Computed values

formula  symmetry  case  functional  remark  result  lab value
wurtzite InN  P63mc  -  PBEsol  doubtful  Hill-averaged shear modulus G_H 52.96 GPa; polycrystalline Young's modulus (Hill) 140.6 GPa; C11 213.3 GPa; C12 109.0 GPa; C13 89.13 GPa; C33 223.2 GPa  C12 = 104 GPa (298 K); InN (P63mc): C11 = 225 GPa (film, grazing-incidence inelastic x-ray scattering), C13 = 108 GPa (film, grazing-incidence inelastic x-ray scattering), C33 = 265 GPa (film, grazing-incidence inelastic x-ray scattering)
tetragonal In₂AlAs₃  #119  [110] axis strained uniaxially by -1%  PBEsol  without LO-TO splitting  maximum zone-center phonon frequency (no LO-TO splitting) 344 cm^-1  -
cubic Li₃Au  #225  -  PET-MAD-S 1.6 (machine-learned potential)  -  K_0 37 GPa  -
rhombohedral ordered InAl₀.₅Ga₀.₅O₃  #146  +0.75% shear, axes [11̄00] and [0001]  GLLB-SC  doubtful  m_h* (harmonic average over directions) 1.828 m0  -